## Ag1 Au1 Sc1 Y1 (F-43m)
r²SCAN results
electronic density of states near the Fermi level (within about 0.2 eV): 0.633 states/eV per atom
average electron speed at the Fermi level: 4.671 10⁵ m/s
unscreened plasma energy averaged over polarisation directions: 4.385 eV
directionally averaged resistivity–mean free path product: 13.76 10⁻¹⁶ Ω m²

## aluminum monoxycarbide (Al2CO) (R-3m), at 6 GPa
GGA-PBEsol results
cell volume per atom: 9.7 Å³/atom

## La2 P1 Sb1 (R-3m)
HSE results
calculated bandgap energy: 0.00 eV

## As2SSe2 (C2/m)
HSE06+D3(BJ) results
calculated bandgap energy: 0.67 eV
experiment: As2SSe2 (amorphous): optical gap 1.62 eV (298 K, glass; edge at 15% transmission, 0.178 cm thick (absorption about 8 cm-1), optical transmission)

## LaC (I4/mmm)
GGA-PBEsol results
bulk resistivity at room temperature: 15.2 μΩ cm

## C3 Si2 Ti1 (Pmm2)
r²SCAN results
remark: doubtful
hole eff. mass (directional harmonic avg.): 0.985 m0

## Sb4S5Te (C2/m)
r²SCAN results
cell volume per atom: 34.7 Å³/atom

## Ge3SSe2 (C2/c)
PET-OMAD-S (machine-learned potential) results
lowest zone-centre optic mode frequency (negative when imaginary): -93.70 cm-1

## Mo1 Pt2 W1 (I4/mmm)
GGA-PBEsol results
cell volume per atom: 15.0 Å³/atom

## half-Heusler ZrIrSb
PET-OMAD-S (machine-learned potential) results
isotropic aggregate V_P: 4.827 km s⁻¹
polycrystalline transverse sound velocity: 2.345 km s⁻¹
Debye temperature from elastic wave velocities: 285.3 K
experiment: longitudinal speed of sound 4.479 km/s (polycrystal, 97% dense, 295 K, ultrasonic measurement), transverse speed of sound 2.486 km/s (polycrystal, 97% dense, 295 K, ultrasonic measurement), Debye temperature 297 K (polycrystal, 97% dense, from elastic constants, from ultrasonic sound speeds)

## Sc2Te3 (P-3m1)
rev-vdW-DF2 results
remark: doubtful: two programs disagree under rev-vdW-DF2
calculated bandgap energy: 0.40 eV

## Al4 As3 Ga2 N3 (P3m1)
r²SCAN results
electronic density of states near the Fermi level (within about 0.4 eV): 0.061 states/eV per atom

## Mg3ZnSi4O12 (C2)
GGA-PBEsol results
conduction-band effective mass: 0.49 m0

## magnesium indium selenide (MgIn2Se4) (P-42m)
PET-MAD-S 1.6 (machine-learned potential) results
E_f: -0.93 eV per atom

## orthorhombic platinum monogermanide
r²SCAN results
longest Pt–neighbour distance in the first coordination sphere: 3.006 Å

## Cu1 Ir1 Mg4 (P4/mmm)
BLYP results
cell volume per atom: 21.2 Å³/atom

## Fe1 Mn2 Ni1 (Pmm2), at 4 GPa
SG4 results
remark: without LO-TO splitting
highest Γ-point phonon frequency: 346 cm-1

## chalcopyrite copper aluminum disulfide (I-42d), +3% biaxial strain in the (110) plane, other dimensions held
HISS results
calculated bandgap energy: 3.60 eV
experiment: unstrained CuAlS2 (chalcopyrite, I-42d): band gap 3.49 eV (300 K, direct, electroreflectance)

## Ni1 Pt2 W1 (Pmmm)
r²SCAN results
E_f: -0.22 eV per atom

## Ta2Tl (I4/mmm)
optB88-vdW results
electronic density of states near the Fermi level (within about 0.2 eV): 0.697 states/eV per atom
average electron speed at the Fermi level: 4.042 10⁵ m/s

## MgHgS2 (Cm)
N12 results
cell volume per atom: 23.6 Å³/atom

## Cu2 Mn1 S1 Se3 Sn1 (Cm)
vdW-DF results
electronic density of states near the Fermi level (within about 0.2 eV): 0.098 states/eV per atom
spin polarization near E_F: 21.09 %
maximum site-projected spin moment: 4.307 μ_B

## Cd3 Te4 Zn1 (R3m)
PET-MAD-S 1.6+D3(BJ) (machine-learned potential) results
VRH shear modulus G: 14.86 GPa
E_VRH: 39.87 GPa
stiffness matrix element C11: 64.69 GPa
stiffness matrix element C12: 30.84 GPa
stiffness matrix element C13: 27.97 GPa
stiffness matrix element C33: 74.23 GPa

## CuInTe2 (I-42d), +5.4% shear strain between [110] and [001]
r²SCAN results
average nearest-neighbor distance: 2.633 Å
minimum first-shell distance around In: 2.808 Å
longest In–neighbour distance in the first coordination sphere: 2.848 Å